Simulation summary

* CdZn₅S₄Se₂ (space group P3m1): r2SCAN lattice parameter a 3.924 Å, unit-cell parameter c 19.36 Å, density ρ 4.666 g/cm3, average nearest-neighbour interatomic distance 2.363 Å, distance from sulfur to the closest atom in its first coordination shell 2.325 Å, first-shell S bond distance (max.) 2.492 Å
* ZrTe₂ (space group R-3m): r²SCAN+D3(BJ) lattice parameter a 3.985 Å, unit-cell parameter c 20.91 Å, density ρ 6.000 g/cm3, average nearest-neighbour interatomic distance 2.903 Å, distance from zirconium to the closest atom in its first coordination shell 2.903 Å, first-shell Zr bond distance (max.) 2.903 Å; vs measured: ZrTe2 (P-3m1): density = 6.38 g/cm³
* LiO (space group P-62m), at 9 GPa: r2SCAN lattice parameter a 5.136 Å, unit-cell parameter c 3.848 Å, density ρ 2.600 g/cm3, average nearest-neighbour interatomic distance 1.736 Å, distance from oxygen to the closest atom in its first coordination shell 1.496 Å, first-shell O bond distance (max.) 1.511 Å; vs measured: LiO (P63/mmc) at ambient pressure: density = 2.3 g/cm³
* Sr2CuZnO4 (space group P4/mmm): r2SCAN lattice parameter a 3.776 Å, unit-cell parameter c 8.889 Å, density ρ 4.822 g/cm3, average nearest-neighbour interatomic distance 2.004 Å, distance from zinc to the closest atom in its first coordination shell 1.752 Å, first-shell Zn bond distance (max.) 1.752 Å
* Ca₂Pt₃Cu (space group R-3m): r2SCAN lattice parameter a 5.476 Å, unit-cell parameter c 12.49 Å, density ρ 11.20 g/cm3, average nearest-neighbour interatomic distance 2.755 Å
* DyPdBi (space group F-43m): PBEsol (remark: not the ground state) lattice parameter a 6.648 Å, density ρ 10.81 g/cm3, average nearest-neighbour interatomic distance 2.878 Å; vs measured: a = 6.634 Å (300 K, powder X-ray diffraction)
* GePTe₃ (space group R-3), +1.5% biaxial strain in the (0001) plane: rVV10 lattice parameter a 7.193 Å, unit-cell parameter c 20.96 Å, density ρ 5.161 g/cm3, average nearest-neighbour interatomic distance 2.632 Å, distance from tellurium to the closest atom in its first coordination shell 2.678 Å, first-shell Te bond distance (max.) 2.682 Å
* MgSe (space group P4₂/mnm), at 3 GPa: HSE06 lattice parameter a 6.956 Å, unit-cell parameter c 4.256 Å, density ρ 3.331 g/cm3, average nearest-neighbour interatomic distance 2.506 Å, distance from magnesium to the closest atom in its first coordination shell 2.506 Å, first-shell Mg bond distance (max.) 2.547 Å; vs measured: MgSe (phase not stated) at ambient pressure: density = 4.21 g/cm³
* TlScF₆ (space group R-3): HSE06 (remark: doubtful: two programs disagree under PBEsol) lattice parameter a 5.780 Å
* Ni₃PtN (space group Pm-3m): r2SCAN lattice parameter a 3.764 Å, density ρ 11.99 g/cm3, average nearest-neighbour interatomic distance 2.038 Å, avg. distance from Ni to its 2 NNs 1.882 Å
* ordered Cd₀.₂₅Zn₀.₇₅Se₀.₇₅Te₀.₂₅ (space group Cm), +3% uniaxial strain along [001]: HSE06 lattice parameter a 15.59 Å, cell length b 4.119 Å, unit-cell parameter c 7.467 Å, density ρ 5.307 g/cm3, average nearest-neighbour interatomic distance 2.540 Å, distance from tellurium to the closest atom in its first coordination shell 2.620 Å
* BaSeSO6 (space group R3), +0.8% biaxial strain in the (0001) plane: HSE06+D3 lattice parameter a 6.446 Å, unit-cell parameter c 17.34 Å, density ρ 2.749 g/cm3, average nearest-neighbour interatomic distance 1.657 Å, distance from sulfur to the closest atom in its first coordination shell 1.437 Å, first-shell S bond distance (max.) 1.437 Å
* AlB₂N₃ (space group Cm), +1% biaxial strain in the (001) plane: r²SCAN+rVV10 lattice parameter a 5.786 Å, cell length b 2.655 Å, unit-cell parameter c 6.988 Å, density ρ 2.872 g/cm3, average nearest-neighbour interatomic distance 1.537 Å, distance from boron to the closest atom in its first coordination shell 1.474 Å
* GeSiS4 (space group I-4): r2SCAN lattice parameter a 5.608 Å, unit-cell parameter c 8.848 Å, density ρ 2.733 g/cm3, average nearest-neighbour interatomic distance 2.148 Å
* Si3C (space group R3m), at 5 GPa: r2SCAN (remark: doubtful: the k-mesh, or the interpolation on it, may be too coarse) lattice parameter a 3.333 Å, unit-cell parameter c 17.54 Å, density ρ 2.841 g/cm3, volume change -4.382 %
* ZrCuSn (space group P6₃mc), +1% biaxial strain in the (0001) plane: r2SCAN lattice parameter a 4.499 Å, unit-cell parameter c 6.502 Å, density ρ 7.970 g/cm3, average nearest-neighbour interatomic distance 2.714 Å, distance from copper to the closest atom in its first coordination shell 2.638 Å, first-shell Cu bond distance (max.) 2.865 Å